Q: What does r2SCAN give for Ni4GeSn (P-6m2) (at 5 GPa)?
A: The cell parameter a is 4.094 angstrom, the cell parameter along the c axis is 5.080 angstrom, the theoretical density is 9.596 g/cm³, the avg. NN distance r_NN is 2.399 angstrom, the shortest Ni–neighbor distance in the first coordination shell is 2.364 angstrom and the distance from Ni to its farthest first-shell neighbor is 2.700 angstrom.

Task: estimate the PBE0@PBE result for Ca4NSbBr2 (I-4m2) (at 3 GPa).
Answer: theoretical direct band gap 3.015 eV

Task: estimate the vdW-DF-cx result for beta-silicon nitride (-3% [1-100] uniaxial strain).
Answer: volume per atom 10.5 Å^3/atom
Experimentally, unstrained Si3N4 (P63/m) has a volume of 10.39 Å³/atom (150 K, diffraction).

Task: estimate the HSE06 result for a nanosheet of Ti4N4Cl3Br (remark: doubtful).
Answer: EA 5.54 eV

Q: What does rigid-ion Morse (force field) give for SrCaZr2O6 (I-42m) (-1% [001] uniaxial strain)?
A: The volume per atom is 13.6 Å^3/atom.

Task: estimate the PBE result for Al3NP2 (P3m1) (remark: without LO-TO splitting).
Answer: highest Γ-point phonon frequency 656 1/cm

Q: What does SevenNet-0 (machine-learned potential) give for TiMo (R-3m) (remark: doubtful: it relaxed to a cell whose proportions differ from the given one's by over 8%)?
A: The E − E(Cmmm) is 96.44 meV atom⁻¹.

Q: What does PET-OMat-S (machine-learned potential) give for CuAl2 (I4/mmm)?
A: The wavenumber of the lowest-lying optical phonon at the Brillouin zone centre (negative if imaginary) is 150.2 1/cm.